First-principles data

chalcopyrite AgInTe2, on the r2SCAN+rVV10 structure by DFT-HSE06 => calculated E_gap 0.99 eV; vs observed: band gap 0.95 eV (photoconductivity)
RbFeMo2O8 (space group P-3m1, trigonal) by RPBE => calculated E_gap 1.33 eV
scheelite-type PbWO4 (space group I41/a), on the r2SCAN structure by LC-ωPBE => calculated E_gap 9.46 eV; vs observed: optical gap 3.8 eV (Urbach fit of room-temperature absorption edge)
CuSO4·5H2O (space group P-1, triclinic) by revTPSS => calculated E_gap 1.07 eV
SrAl2O4 (space group P2_1, monoclinic) by SCAN => calculated E_gap 4.83 eV; vs observed: band gap 6.5 eV
LiBaB9O15 (space group R-3c, rhombohedral) by r2SCANh => calculated E_gap 7.11 eV
clausthalite (PbSe), on the r2SCAN+rVV10 structure by r2SCAN with spin-orbit coupling => calculated E_gap 0.05 eV; vs observed: band gap 0.27 eV (approximate)
defect chalcopyrite ZnGa2S4, on the r2SCAN structure by r2SCAN0 => calculated E_gap 4.54 eV
MoSi2-type OsAl2 by DFT (LDA) => calculated E_gap 0.24 eV
monoclinic Ga2Se3 by r2SCANh => calculated E_gap 2.21 eV; vs observed: band gap 1.96 eV (β, 300 K, indirect, electroabsorption)
Ba3Cr2O8 (space group R-3m, rhombohedral) by r2SCAN+D4 => calculated E_gap 0.17 eV
BaCuB2O5 (space group C2) by RPBE => calculated E_gap 0.86 eV